DFT results

InGa$_{5}$P$_{4}$ (R3m) was studied in DFT (LDA), where its mean atomic volume equals 20.8 A^3/atom.
Within DFT-PBE, AsSb (R3m) is found to have a mean atomic volume of 27.1 A^3/atom. In the lab, AsSb (R-3m) shows a volume of 25.35 Å³/atom (diffraction).